Simulation summary

| compound | space group | case | functional | remark | result | lab value |
|---|---|---|---|---|---|---|
| AuSbS2 | P4mm | 2D sheet, N = 3 layers | RPBE+D3 | - | density of states within about 0.2 eV of the Fermi level 0.220 states/eV per atom | - |
| (10-10) ordered Hf0.5Zr0.5 surface | R-3m | t_film = 3.6 Å | DFT (PBE) | - | density of states within about 0.2 eV of the Fermi level 1.689 states/eV per atom | - |
| MgCdSe2 | R3m | (11-20) surface, 8.6 Å film | HSE06@PBE | - | calculated smallest direct gap 2.808 eV | - |
| Cd2ZnS2Se | Cm | (010) surface, 8.0 Å film | DFT-LDA | - | mean distance to the nearest neighbour 2.342 Å; distance between the film's outermost nuclei 6.621 Å; shortest distance between two atoms 2.224 Å | - |
| rocksalt hafnium nitride | - | O substituting for N (ON), on 1 of 16 sublattice sites | r2SCAN+SOC | - | density of states within about 0.4 eV of the Fermi level 0.291 states/eV per atom | - |
| (010) Ta2NbN3 surface | Imm2 | t_film = 13.5 Å | PW91 | - | work function 4.30 eV | - |
| zincblende aluminum phosphide | - | Se substituting for P (SeP), on 1 of 16 sublattice sites | PET-OMat-S (machine-learned potential) | - | substitution energy -0.04 eV | - |
| VNb2TaO8 | Cmm2 | neutral Nb vacancy (Vac_Nb) (site 2 of 2), 24 atoms per supercell, pure elements as reference | r2SCAN meta-GGA | - | defect formation energy 4.18 eV | - |
| zinc-blende AlAs | F-43m | (110) surface, 6.0 Å film | MS2 | - | electron affinity 5.00 eV | AlAs (F-43m): electron affinity = 3.5 eV (approximate value) |
| LiAgTa2Te6 | C2/m | - | PET-OMAD-S (machine-learned potential) | - | volume 24.8 Å³/atom | - |
| (001) Ru2Pt surface | Immm | t_film = 12.4 Å | MACE-MPA-0 (machine-learned potential) | - | surface energy 3.15 J/m2 | - |
| zirconium digermanide | Cmcm | - | PET-OMat-S (machine-learned potential) | - | volume 18.5 Å³/atom | volume = 17.78 Å³/atom (diffraction) |
| Ge3Si | P-4m2 | (100) surface, 9.9 Å film, hydrogen-capped | DFT (PBEsol) | - | electron affinity 3.48 eV | - |
| aurostibite (gold diantimonide) | - | (001) face, t_film = 13.6 Å | r2SCAN meta-GGA | doubtful: it includes the strain energy of another functional's geometry | surface energy 0.40 J/m2 | - |
| Al2In4SbAs4P | P1 | - | SevenNet-0 (machine-learned potential) | - | longitudinal speed of sound in a polycrystal 3.989 km/s; transverse speed of sound in a polycrystal 2.048 km/s; elastic Debye temperature 225.2 K | - |
| ordered Zr0.75Ti0.25C | Pm-3m | neutral Ti antisite on the Zr site (TiZr), supercell size: 32 atoms | WC | - | density of states within about 0.4 eV of the Fermi level 0.170 states/eV per atom | - |
| (110) calcium carbide-I surface | I4/mmm | t_film = 10.8 Å | HSE06@PBE | - | electron affinity 3.01 eV | - |
| SiAl2 | P-3m1 | - | DFT (PBE) | - | energy of formation 0.15 eV/atom | - |
| (100) ordered InAs0.5Sb0.5 surface | Pmn21 | t_film = 4.5 Å | rev-vdW-DF2 | - | electron affinity 3.96 eV | - |
| ordered Ga0.5Al0.5Sb | Pmc21 | - | SevenNet-l3i5 (machine-learned potential) | - | energy of formation -0.15 eV/atom | - |
| Zn5C2Te | P31m | neutral C vacancy (VC), (0001) biaxial strain ε = -2% (indexed on the ordered crystal's axes), 24 atoms per cell, elemental reference states | DFT (PBE) | - | defect formation energy -0.08 eV | - |
| Bi2InSbTe6 | Cm | - | rSCAN | doubtful: it includes the strain energy of another functional's geometry | energy of formation -0.23 eV/atom | - |
| Hf2ZrS6 | P-31m | 2D sheet, N = 2 layers | DFT-LDA | - | electron affinity 5.56 eV | - |
| 1T-TiS2 | P-3m1 | under +1.5% of biaxial strain in the (0001) plane | rSCAN | - | density of states within about 0.4 eV of the Fermi level 0.140 states/eV per atom | - |